When BaPdSn₂ in Cmcm is calculated with PET-MAD-S 1.6 (machine-learned potential), the volume is 27.8 A^3/atom.
We ran r2SCAN+D3(BJ) on C₄H₉PO₄S in Pc and found that its volume is 10.6 A^3/atom.
We ran SCAN+rVV10 on FeSbTa in P6₃mc and found that its volume is 16.6 A^3/atom.
When Pt5InGe in P4/mmm (+1.5% biaxial strain in the (001) plane) is calculated with GGA-PBEsol, the volume is 16.3 A^3/atom.
When ZnSnSSe in P63mc is calculated with r2SCAN+rVV10, the volume is 26.1 A^3/atom.
When Sn₃Ta₂Te₁₀ in P3̄m1 (+1% biaxial strain in the (0001) plane) is calculated with rev-vdW-DF2, the volume is 30.2 A^3/atom.
We ran SevenNet-0 (machine-learned potential) on Mg₃P₂ in C2/m (-1.6% biaxial strain in the (001) plane) and found that its volume is 19.8 A^3/atom. Experiment gives unstrained Mg3P2 (Pn-3m) a volume of 20.75 Å³/atom (diffraction).
When FeGa₃Ge₂Sc₃ in P6̄2m (-1% biaxial strain in the (10-10) plane) is calculated with SevenNet-l3i5 (machine-learned potential), the volume is 17.0 A^3/atom.
When Mn₂MoS₄Se₂ in P3m1 is calculated with r2SCAN+rVV10 (remark: doubtful), the volume is 19.6 A^3/atom.
When O₅Sc₂Sr₃Te in P4/mmm is calculated with GGA-PBEsol, the volume is 17.0 A^3/atom.
We ran GGA-PBEsol on SnHfO4 in Cc and found that its volume is 29.2 A^3/atom.
We ran SevenNet-0 (machine-learned potential) on Hf3In2 in R-3m (at 0.5 GPa) and found that its volume is 21.9 A^3/atom.
We ran GGA-PBEsol on BeSe₂Zn in P1 (remark: doubtful: it relaxed to a cell whose proportions differ from the given one's by over 8%) and found that its volume is 19.5 A^3/atom.
When GaInNb₆ in Pm3̄ (-1.2% uniaxial strain along [111]) is calculated with PET-OMAD-S (machine-learned potential), the volume is 17.5 A^3/atom.
We ran rMS-RPBEl on B₂N₄PSc₃ in I4̄m2 and found that its volume is 12.3 A^3/atom.
When Cu4In4Se7S in Imm2 is calculated with r²SCAN, the volume is 24.1 A^3/atom.